[PBE] ordered SnGe0.5Si1.5N4 [Pm], under +1.5% shear between [010] and [100]: elastic strain energy = 0.419 meV/atom, τ_shear = 0.683 GPa
[PBEsol] Ti2CuZnSi4 [P-4m2]: mass density = 5.161 g/cm^3, avg. NN distance r_NN = 2.517 angstrom, a = 3.563 angstrom, c = 8.540 angstrom, Ti-site bond length averaged over the 12 nearest neighbours = 2.717 angstrom
[GFN1-xTB (tight binding)] ordered Si0.5Ge0.2Sn0.3 [Cm], +3% (001) biaxial strain: V/N = 25.9 Å^3/atom
[r2SCAN] rock salt SnAs: V/N = 23.8 Å^3/atom
[PBE] 3C-AlN, +2% (111) biaxial strain (remark: without LO-TO splitting): ω_max(Γ) = 622 1/cm; vs measured: AlN (F-43m): highest zone-centre phonon 646 cm⁻¹ (film, infrared spectroscopic ellipsometry)
[r2SCAN] Al2GeSiO7 [Cm]: V/N = 10.4 Å^3/atom
[PBEsol] LiAsF6 [R-3]: V/N = 14.1 Å^3/atom
[HSE06] CsRe2O6 [Fd-3m]: maximum site-projected spin moment = 1.323 μ_B